First-principles data

Crystal; Symmetry; Case; measured; Functional; Remark; Result
TaCa₂O₄; I4/mmm; -; -; HSE06 hybrid DFT; -; density of electronic states g(E) within roughly 0.2 eV on either side of the Fermi level 0.275 states/eV per atom
Nb₂WGe₂Si₄; C2/m; +3% [001] uniaxial strain; -; LAK; -; density of electronic states g(E) within roughly 0.2 eV on either side of the Fermi level 0.256 states/eV per atom
Z phase (CrTaN); -; -; -; HSE12; -; density of electronic states g(E) within roughly 0.2 eV on either side of the Fermi level 0.227 states/eV per atom
SnCo₃Mn₂; P3̄m1; -; -; SCAN; -; "density of electronic states g(E) within roughly 0.2 eV on either side of the Fermi level 0.490 states/eV per atom; near-EF spin polarization 26.03 %; maximum spin magnetic moment on a single atom 3.280 μB"
Hf2Ir3Ni3; Pmmm; +0.75% biaxial strain in the (010) plane; -; r2SCAN meta-GGA; -; "density of electronic states g(E) within roughly 0.2 eV on either side of the Fermi level 0.819 states/eV per atom; E_strained − E_unstrained 1.741 meV atom⁻¹; mean in-plane stress (negative in compression) 2.685 GPa"
PdIrLa; Imma; (001) plane strained biaxially by +4.5%, remaining dimensions unchanged; -; DFT (PBEsol); -; "density of electronic states g(E) within roughly 0.2 eV on either side of the Fermi level 0.715 states/eV per atom; E_strained − E_unstrained 70.35 meV atom⁻¹; mean in-plane stress (negative in compression) 11.82 GPa"
L12-ordered Cu₃Ag; -; in the unit cell of PdCu₃; -; DFT-LDA; doubtful: the k-mesh, or the interpolation on it, may be too coarse; "density of electronic states g(E) within roughly 0.2 eV on either side of the Fermi level 0.325 states/eV per atom; average Fermi velocity 8.849 10⁵ m/s"
Y₂C electride; -; (101̄0)-plane biaxial strain: -1.5%; -; SCAN; -; "density of electronic states g(E) within roughly 0.2 eV on either side of the Fermi level 0.766 states/eV per atom; average Fermi velocity 2.241 10⁵ m/s"
AlCo₂Si₂; P3̄m1; (0001) plane strained biaxially by -3%, remaining dimensions unchanged; -; r2SCAN meta-GGA; -; "density of electronic states g(E) within roughly 0.2 eV on either side of the Fermi level 0.252 states/eV per atom; E_strained − E_unstrained 33.41 meV atom⁻¹; mean in-plane stress (negative in compression) -15.80 GPa"
ReSeTe; P6₃mc; -; -; DFT-LDA; -; density of electronic states g(E) within roughly 0.2 eV on either side of the Fermi level 0.958 states/eV per atom
Cu6Ge; R-3m; on the lattice of Cu6Sn; -; DFT (PBEsol); -; density of electronic states g(E) within roughly 0.2 eV on either side of the Fermi level 0.303 states/eV per atom
AlCuOTe; P4/nmm; -; -; LDA+U; -; density of electronic states g(E) within roughly 0.2 eV on either side of the Fermi level 0.384 states/eV per atom
CuMo; R3̄m; -; -; SCAN; -; "density of electronic states g(E) within roughly 0.2 eV on either side of the Fermi level 0.680 states/eV per atom; average Fermi velocity 6.120 10⁵ m/s"
TiSc₂Ge; Cmcm; in the unit cell of TiNb₂Ge; -; r2SCAN meta-GGA; -; "density of electronic states g(E) within roughly 0.2 eV on either side of the Fermi level 0.540 states/eV per atom; near-EF spin polarization 15.73 %; Hill shear modulus 67.65 GPa; Young's modulus (Voigt–Reuss–Hill average) 175.4 GPa; maximum spin magnetic moment on a single atom 1.727 μB; νH 0.297"
MgAu5Sn; P4/mmm; -; -; BLYP; -; density of electronic states g(E) within roughly 0.2 eV on either side of the Fermi level 0.414 states/eV per atom
IrPtCuAl6; P4mm; -; -; HSE06 hybrid DFT; -; density of electronic states g(E) within roughly 0.2 eV on either side of the Fermi level 0.312 states/eV per atom
Ni3Co3Ga2; Pmmm; +2.4% biaxial strain in the (001) plane; -; TASK; -; "density of electronic states g(E) within roughly 0.2 eV on either side of the Fermi level 0.880 states/eV per atom; near-EF spin polarization -62.96 %; maximum spin magnetic moment on a single atom 1.851 μB"
Heusler AlCo₂Nb; -; -1.5% [001] uniaxial strain; unstrained AlCo2Nb (Fm-3m): ordered moment = 0.67 μB (for Co); LDA+SOC; -; "density of electronic states g(E) within roughly 0.2 eV on either side of the Fermi level 0.786 states/eV per atom; maximum spin magnetic moment on a single atom 0.802 μB; maximum absolute site-resolved orbital moment m_orb 0.030 μB"
NbW₂S₅Te; P3m1; -; -; r2SCAN meta-GGA; -; density of electronic states g(E) within roughly 0.2 eV on either side of the Fermi level 0.309 states/eV per atom
Al₂Co₃Mn; P4/mmm; -; -; DFT (PBEsol); -; "density of electronic states g(E) within roughly 0.2 eV on either side of the Fermi level 0.570 states/eV per atom; near-EF spin polarization 77.42 %; Hill shear modulus 115.5 GPa; Young's modulus (Voigt–Reuss–Hill average) 291.2 GPa; stiffness matrix element C11 310.3 GPa; stiffness matrix element C12 144.1 GPa"
VTaNb₂Ge₂; Immm; -; -; r2SCAN meta-GGA; -; "density of electronic states g(E) within roughly 0.2 eV on either side of the Fermi level 0.570 states/eV per atom; Hill shear modulus 75.02 GPa; Young's modulus (Voigt–Reuss–Hill average) 198.8 GPa; νH 0.325; longitudinal wave velocity of the polycrystalline aggregate 5.488 km s⁻¹; aggregate shear-wave velocity VS 2.795 km s⁻¹"
AlSrBa₂O; P4/mmm; in the unit cell of Ba₂SrInO; -; BLYP; -; density of electronic states g(E) within roughly 0.2 eV on either side of the Fermi level 0.769 states/eV per atom
Al₃CuPtCo; Pmm2; -; -; SCAN+rVV10; -; "density of electronic states g(E) within roughly 0.2 eV on either side of the Fermi level 0.604 states/eV per atom; near-EF spin polarization -46.48 %; maximum spin magnetic moment on a single atom 1.849 μB"
CdO; Fm3̄m; (110)-plane biaxial strain: +2%; -; DFT-LDA; -; "density of electronic states g(E) within roughly 0.2 eV on either side of the Fermi level 0.208 states/eV per atom; average Fermi velocity 2.280 10⁵ m/s"